Simulation summary

[r2SCAN] LiPd2Sn (Fm-3m): volume = 16 Å³/atom; vs lab value: volume = 15.36 Å³/atom (diffraction)
[HSE06@PBE] Rb2CaZnF6 (P4/mmm, no. 123): calculated band gap = 7.2 eV